{"compound": "ScIrSi", "space_group": "Pnma", "method": "r2SCAN", "cell volume per atom [Å³/atom]": 15.9}
{"compound": "La2SiO5", "space_group": "P21/c", "method": "r2SCAN0", "cell volume per atom [Å³/atom]": 14.5}
{"compound": "CsDyZnTe3", "space_group": "Cmcm", "method": "r2SCAN+rVV10", "cell volume per atom [Å³/atom]": 35.4, "experimental value": "volume = 35.46 Å³/atom (153 K, diffraction)"}
{"compound": "pyrite-type ZnSe2", "space_group": "Pa-3", "method": "r2SCAN", "cell volume per atom [Å³/atom]": 20.9}
{"compound": "Bi4(P2Se6)3", "space_group": "P-1", "method": "r2SCAN+rVV10", "cell volume per atom [Å³/atom]": 26.6, "experimental value": "volume = 26.32 Å³/atom (293 K, diffraction)"}
{"compound": "CaZr2Ir2", "space_group": "I4/mmm", "method": "r2SCAN", "cell volume per atom [Å³/atom]": 22.4}
{"compound": "Mg5Ag4Bi", "space_group": "P4/mmm", "method": "r2SCAN", "cell volume per atom [Å³/atom]": 19.8}
{"compound": "Cu5Au", "space_group": "Cmmm", "method": "r2SCAN+rVV10", "cell volume per atom [Å³/atom]": 12.3}